Computed values

r2SCAN meta-GGA run on Ba2PbCeO6 (P21/c), (11-2) surface finished: valence band maximum below the vacuum level = 5.7 eV
r2SCAN meta-GGA run on Sc2MgC (R-3m) finished: formation energy = -0.5 eV/atom
r2SCAN meta-GGA run on V2Si3As (P4/nmm) finished: net magnetic moment μ = 0.0 μ_B/atom
r2SCAN meta-GGA run on Li12Al13O26 (P1) finished: V/N = 8 Å^3/atom
r2SCAN meta-GGA run on cubic Sc3SbS3 (I4_132) finished: V/N = 23 Å^3/atom
r2SCAN+rVV10 run on LiBi4S7 (C2/m) finished: mass per unit volume = 6.16 g cm⁻³, decomposition energy (negative if stable) = 60 meV atom⁻¹, cohesive energy = 3.29 eV/atom, electronic DOS g(EF) = 0.46 per eV per atom
r2SCAN+U run on tetragonal copper aluminate (I4_1/amd) finished: V/N = 9 Å^3/atom; vs observed: CuAl2O4 (Fd-3m): volume = 9.33 Å³/atom (diffraction)
r2SCAN+rVV10 run on rhombohedral Ba2LaCu4 (R-3m) finished: V/N = 28 Å^3/atom
r2SCAN meta-GGA run on monoclinic Ti7WCu8P12 (Pm), (001) facet finished: E_surf = 0.9 J m⁻²
r2SCAN+rVV10 run on SnSiF6 (R-3m) finished: mass per unit volume = 4.67 g cm⁻³, decomposition energy (negative if stable) = 23 meV atom⁻¹, cohesive energy = 4.77 eV/atom
HSE06 hybrid DFT run on Ba3SrCa2Mo2O12 (P-4m2) finished: formation energy = -2.7 eV/atom
GGA-PBEsol run on ScHf3N4Te2 (P-3m1) finished: net magnetic moment μ = 0.0 μ_B/atom
r2SCAN+rVV10 run on rhombohedral KSc2Ta2N5 (R-3m) finished: mass per unit volume = 7.80 g cm⁻³, decomposition energy (negative if stable) = 84 meV atom⁻¹, cohesive energy = 6.58 eV/atom, electronic DOS g(EF) = 0.30 per eV per atom
r2SCAN meta-GGA run on orthorhombic Cu3Se2 (Imma) (remark: the magnetic order is undecided) finished: net magnetic moment μ = 0.0 μ_B/atom
r2SCAN meta-GGA run on Ba10RuO11 (Immm) finished: formation energy = -2.6 eV/atom
r2SCAN meta-GGA run on Zr7VNi8As8 (Pm) finished: V/N = 15 Å^3/atom
r2SCAN meta-GGA run on monoclinic calcium peroxide (C2/c), NM calculation finished: V/N = 12 Å^3/atom
r2SCAN+rVV10 run on trigonal As7I3 (P-3) finished: formation energy = -0.1 eV/atom
r2SCAN+rVV10 run on monoclinic metatelluric acid (P2_1/c), (100) facet finished: E_surf = 0.2 J m⁻²
r2SCAN+rVV10 run on cubic BaCl2 (Fm-3m) finished: mass per unit volume = 3.57 g cm⁻³, decomposition energy (negative if stable) = 15 meV atom⁻¹, cohesive energy = 4.61 eV/atom; vs observed: BaCl2 (Pnma): cohesive energy = 312 kcal/mol; BaCl2 (α, Pnma): density = 3.86 g/cm³
r2SCAN meta-GGA run on orthorhombic Rb2GdScO4 (Pbcm) finished: mass per unit volume = 5.63 g cm⁻³, decomposition energy (negative if stable) = 19 meV atom⁻¹, cohesive energy = 5.49 eV/atom
r2SCAN+rVV10 run on orthorhombic Cs2MgCd2Te4 (Ibam), (001) facet (remark: may be polar) finished: E_surf = 0.7 J m⁻²
r2SCAN meta-GGA run on rhombohedral RbErO2 (R-3m) finished: V/N = 17 Å^3/atom; vs observed: volume = 16.66 Å³/atom (diffraction)
r2SCAN meta-GGA run on tetragonal DyRu2Ge2 (I4/mmm), elements: metals finished: lowest antisite pair formation energy = 3.19 eV